## RuPt in P4/mmm
PBEsol results
volume per atom: 14.1 Å³/atom

## Co4Al5Si3 in P-43m, #215
LDA results
volume per atom: 13.5 Å³/atom

## Ga2Al3As5 in Cm, at 4 GPa
r2SCAN results
volume per atom: 21.8 Å³/atom

## Fe2AlSi in P4/mmm, #123, -1.2% biaxial strain in the (100) plane
MACE-MPA-0 (machine-learned potential) results
volume per atom: 10.7 Å³/atom

## Ti3Zn2Ge in P4/mmm, #123
PBEsol results
formation energy from the elements: -0.31 eV atom⁻¹

## Zr8AgAuIn2 in C2/m, #12
LAK results
remark: doubtful: it includes the strain energy of another functional's geometry
formation energy from the elements: -0.17 eV atom⁻¹

## Ta2VCo2Mo in C2/m
PBEsol+SOC results
calculated bandgap energy: 0.00 eV

## TaMo in C2/m
MACE-MPA-0 (machine-learned potential) results
formation energy from the elements: -0.16 eV atom⁻¹

## akimotoite (MgSiO3) in R-3, +4.5% shear strain between [11-20] and [0001]
HSE06 results
remark: without LO-TO splitting
highest-frequency Γ mode without LO–TO splitting: 827 cm^-1
expt.: unstrained MgSiO3 (R-3): highest zone-centre phonon 802 cm⁻¹ (powder, 293 K, Raman spectroscopy)

## ScTiAg4 in P4/mmm, #123
PBEsol results
net magnetization: 0.08 μB per atom

## CsBr3 in R-3m, #166
PBEsol results
remark: without LO-TO splitting
highest-frequency Γ mode without LO–TO splitting: 183 cm^-1

## CaAlLaAg in P4mm, #99, on the lattice of CaMgLaAg
r2SCAN+SOC results
calculated bandgap energy: 0.00 eV

## Ag3TeF in R3, #146
AK13 results
effective mass of electrons: 0.51 m_e

## NiLi7 in Fm-3m
LDA results
formation energy from the elements: 0.09 eV atom⁻¹

## TaAu5 in C2/m, at 6 GPa
LDA results
electronic density of states near the Fermi level (within about 0.2 eV): 0.434 states/eV per atom

## In6NP2As3 in P3m1, #156, +2% biaxial strain in the (0001) plane, other dimensions held
PET-OMAD-S (machine-learned potential) results
remark: without LO-TO splitting
highest-frequency Γ mode without LO–TO splitting: 491 cm^-1

## WRu in Pmma, #51, on the lattice of WPt
vdW-DF2 results
electronic density of states near the Fermi level (within about 0.2 eV): 1.397 states/eV per atom
avg. Fermi velocity vF: 3.197 10⁵ m/s

## MoF5 in C2/c
LDA results
net magnetization: 0.17 μB per atom

## half-Heusler TaCoSn in F-43m, #216
TASK results
calculated bandgap energy: 1.32 eV

## Ti6O in P-31m, +1% uniaxial strain along [11-20]
GFN1-xTB (tight binding) results
minimum optical phonon frequency ω_min at the Γ point (imaginary modes negative): 158.1 cm^-1

## Ca2PtIn in P4/mmm
HSE06 results
remark: doubtful: it relaxed to a cell whose proportions differ from the given one's by over 8%; without LO-TO splitting
highest-frequency Γ mode without LO–TO splitting: 210 cm^-1

## TlSiS3 in P-31m, #162, +0.5% biaxial strain in the (0001) plane
r2SCAN+D3(BJ) results
ΔE vs. the undeformed cell: 0.468 meV atom⁻¹
average in-plane normal stress (+ tensile, − compressive): 0.656 GPa

## NaO in C2/m, #12
HISS results
calculated bandgap energy: 5.10 eV

## Mg3Zn2S3Se2 in R3m
r2SCAN results
static k value: 7.5

## Y3BiO7 in Cmcm, #63
r2SCAN results
effective mass of electrons: 0.65 m_e

## AlPS4 in I-4, +0.5% biaxial strain in the (001) plane
r2SCAN results
cell length a: 5.618 Å
c-axis length: 8.662 Å
calculated density: 2.262 g cm⁻³
mean nearest-neighbour (NN) spacing: 2.086 Å
minimum first-shell coordination distance d_min of P: 2.049 Å
longest P bond length in the first coordination shell: 2.049 Å

## BaAuGaGe2 in I-4m2, #119
HSE06 results
calculated bandgap energy: 0.00 eV

## Sn4Se3S3 in P2/m, #10
LDA results
electronic density of states near the Fermi level (within about 0.4 eV): 0.384 states/eV per atom
mixing enthalpy with respect to R-3m Sn2Se3 and R-3m Sn2S3: 7.180 meV atom⁻¹
largest normal-mode wavenumber at the simulation cell's Brillouin-zone center: 260.1 cm^-1

## BeSe in P4/nmm, +0.5% uniaxial strain along [100]
r2SCAN+D3(BJ) results
minimum optical phonon frequency ω_min at the Γ point (imaginary modes negative): 137.6 cm^-1

## Tl2Au4SbBi in Fmmm
rMS-RPBEl results
remark: doubtful: it includes the strain energy of another functional's geometry
formation energy from the elements: -0.01 eV atom⁻¹

## ZrAuAg4 in P6/mmm
SevenNet-l3i5 (machine-learned potential) results
formation energy from the elements: -0.05 eV atom⁻¹

## Ag2InGaTe4 in I-4, #82
rev-vdW-DF2 results
volume per atom: 33.4 Å³/atom